compound  space group  case  functional  remark  result  experiment
GaO6Sc3  R3  -  PBEsol  -  calculated Eg 4.29 eV  -
InAlP2  P3m1  Si substituting for Al, 1 in 9  PET-OMat-S (machine-learned potential)  -  substitutional energy 1.43 eV  -
NNb  Fm-3m  -  PBEsol  -  unit-cell edge length a 4.379 Å; ρ 8.459 g/cm^3; average nearest-neighbor distance 2.189 Å; avg. distance from Nb to its 6 NNs 2.189 Å  a = 4.394 Å (NaCl type, 298 K), density = 8.43 g/cm³ (B1 (NaCl))
MoS6W2  Cm  -  HSE06@PBE  -  calculated min. direct gap 2.085 eV  -
Cd3GeS4  R3m  indium replacing germanium (InGe), 1 in 4  PET-OMAD-S (machine-learned potential)  -  substitutional energy -0.48 eV  -
Al8Mo3  C2/m  indium replacing aluminum (InAl) (site 1 of 4), 1 in 24  PET-MAD-S 1.6 (machine-learned potential)  -  substitutional energy 1.21 eV  -
Co3Fe4Ni3Pd2  P321  -  PET-OMat-S (machine-learned potential)  -  volume per atom 11.4 Å3/atom  -
ordered CdS0.25Se0.5Te0.25  Pm  neutral antisite tellurium on the selenium sublattice (TeSe) (site 1 of 2), 32-atom cell  LDA  -  calculated occupied-unoccupied gap 0.044 eV  -
CdPbTe2  R-3m  -  SevenNet-0 (machine-learned potential)  -  second-order elastic constant C44 15.35 GPa; Poisson's ratio (Voigt–Reuss–Hill average) 0.357; vL (polycrystal) 2.742 km s⁻¹; isotropic aggregate VS 1.292 km s⁻¹; elastic Debye temperature θD 136.5 K  -
Hf2NP  R-3m  neutral native hafnium interstitial (Hf_i), 28-atom cell  PBE  -  largest displacement of a host atom 0.584 Å  -
Ge3N4  I-43d  neutral N vacancy, 28-atom cell  PBE0  doubtful  total spin moment ms of the cell 0.250 Bohr magnetons; largest atomic spin magnetic moment 0.031 Bohr magnetons  -
CoAgSb2  P-3m1  (10-10) surface, 3.5 Å film  LDA  -  work function φ 4.87 eV  -
CdZn3S4  -  (11-20) film, about 8 Å thick (on the ordered crystal's own axes), with Te for the outermost S  PBE  -  average nearest-neighbor distance 2.344 Å; thickness excluding van der Waals radii 7.609 Å; nearest-neighbor distance between a substituted site and the rest of the film 2.584 Å  -
AcH2(111) slab  Fm-3m  16.9 Å film  PBEsol  -  surface energy 0.67 J m⁻²  -
ordered Si0.5Ge0.5O2  Cmmm  -  HSE06@PBE  -  calculated widest gap in the density of states around EF 4.637 eV; calculated occupied-unoccupied gap 4.637 eV  -
AlGa2P3(11-20) slab  P3m1  3.9 Å film  HSE06@PBE  -  calculated Eg 2.78 eV  -
hexagonal close-packed Ni(10-10) slab  -  6.4 Å film  PBEsol  -  surface energy 2.35 J m⁻²  Ni (Fm-3m): mean surface energy = 2.28 J/m² (solid-vapor surface)
BN  Fmm2  -  LDA  -  calculated widest gap in the density of states around EF 3.216 eV; calculated occupied-unoccupied gap 3.216 eV  BN (hexagonal, P63/mmc): band gap = 6.0 eV (direct)
rutile MoO2(100) slab  P4_2/mnm  9.3 Å film  PBE  doubtful: the run may have ended in a false, metastable or unconverged electronic or spin state  surface energy 1.31 J m⁻²  -
layered hexagonal AlN  -  -  PBEsol  -  volume per atom 9.8 Å3/atom  AlN (P63mc): volume = 10.43 Å³/atom (diffraction)
Si  -  germanium at a substitutional site (GeSi), 1 in 54  LAK  doubtful: it includes the strain energy of another functional's geometry  substitutional energy 0.10 eV  -
ordered ScAl0.5In0.5O3  Cm  -  MACE-MPA-0 (machine-learned potential)  -  elastic Debye temperature θD 503.2 K  -
ClGaTe  Pnnm  nanosheet, 1 layer  r²SCAN+D3(BJ)-ATM  -  effective mass of electrons 0.31 m_0  -
ordered Mg0.5Cd0.5O  P4/mmm  -  PBEsol  -  excess enthalpy over a mechanical mixture of Fm-3m MgO and Fm-3m CdO 137.6 meV atom⁻¹  -